compound & symmetry & experiment & method & result \\
\hline
Br$_{4}$La$_{3}$LuO$_{4}$ & P4mm, No. 99 & - & HSE06 & volume 23.4 Å3/atom \\
IrBe2 & Cmcm & - & r²SCAN & enthalpy of formation -0.61 eV/atom \\
Al$_{2}$As$_{4}$MgSi & Cmc2$_{1}$, No. 36 & - & HSE06 & theoretical energy band gap 1.39 eV \\
Cs$_{3}$MoO$_{3}$ & P$\bar{1}$, No. 2 & - & r²SCAN & volume 26.3 Å3/atom \\
Co$_{2}$CsF$_{7}$ & P4/mmm, No. 123 & - & r2SCAN+U & theoretical E$_{g}$^dir 2.49 eV \\
Cs$_{2}$RbS$_{4}$Ta & Pnma, No. 62 & - & HSE06 & theoretical E$_{g}$^dir 3.98 eV; theoretical band gap with SOC 3.96 eV; calculated density 3.76 g/cm^3; signed distance to the hull of all other phases (positive above) 8 meV/atom \\
LiNiOF & P4/nmm & - & r2SCAN+U & magnetization M 0.00 μ_B/atom \\
O$_{6}$SiTe$_{2}$ & P2$_{1}$, No. 4 & - & r2SCAN+rVV10 & volume 12.7 Å3/atom \\
KCuCo3O8 & C2/m & - & r2SCAN+U & enthalpy of formation -1.03 eV/atom \\
Li$_{2}$MgSe$_{4}$Sn & I$\bar{4}$2m, No. 121 & Li2MgSe4Sn (orthorhombic diamond-like, Pmn21): band gap = 2.62 eV (powder, 300 K, UV-vis-NIR diffuse reflectance) & HSE06 & theoretical E$_{g}$^dir 2.52 eV \\
BiMgTl & Pnma, No. 62 & - & r2SCAN+rVV10 & compression modulus 35 GPa \\
BeMnNiO$_{4}$ & P4$_{1}$22, No. 91 & - & r2SCAN+U & volume 8.7 Å3/atom \\